{"formula": "NaCl-type indium phosphide", "case": "uniaxially strained by -2.25% along [111], zero transverse strain", "expt.": "unstrained InP (zincblende, F-43m): highest zone-centre phonon = 308.2 cm⁻¹ (4.2 K, quoted from earlier work)", "xc": "r2SCAN", "remark": "without LO-TO splitting", "highest optical phonon frequency at Γ [cm^-1]": 173}